Crystal & Symmetry & Case & Functional & Result & experiment \\
\hline
NaHgF3 & Pnma & - & DFT-HSE06 & computed least direct gap 2.89 eV & - \\
InNaTe$_{2}$ & I4/mcm & - & r2SCAN+rVV10 & volume 30.8 Å³ per atom & volume = 31.53 Å³/atom (diffraction) \\
orthorhombic Zn$_{2}$BaAs$_{2}$ & - & (010) surface & DFT-r2SCAN & surface energy 0.66 J/m² & - \\
Sr3InP3 & Pnma & - & r2SCAN+rVV10, averaged at 300 K & mean hole mass 0.63 mₑ & - \\
Lu$_{3}$Te$_{4}$ & Cmmm & - & DFT-r2SCAN & net moment 0.00 μB per atom & - \\
Fe$_{21}$W$_{2}$C$_{6}$ & Fm$\bar{3}$m & - & DFT-r2SCAN & net moment 1.49 μB per atom & - \\
SnPbS$_{2}$ & P2$_{1}$/m & temperature: 600, bands: hse06, carriers: holes, doping: 19 & r2SCAN's bands fitted to HSE06's (with spin-orbit coupling) & band gap of the bands used, in HSE06 with spin-orbit coupling 1.08 eV & - \\
Ga$_{3}$Cu$_{7}$Li$_{2}$ & I4/mmm & - & DFT-r2SCAN & energy of formation -0.16 eV per atom & - \\
BiPbGa & I4mm & - & r2SCAN+rVV10 & net moment 0.00 μB per atom & - \\
SnCu$_{2}$Se$_{2}$S & Cc & - & DFT-HSE06 & net moment 0.00 μB per atom & - \\
PdBa$_{2}$ & Pnma & - & DFT-r2SCAN & computed band gap 0.00 eV & - \\
Pt$_{4}$B$_{3}$ & C2/c & - & DFT-r2SCAN & width of the hyperbolic range of photon energy 0.00 eV; chroma C* 4; lightness L* 79; redness a* 1; yellowness b* 4; least plasma energy over polarisations 3.28 eV & - \\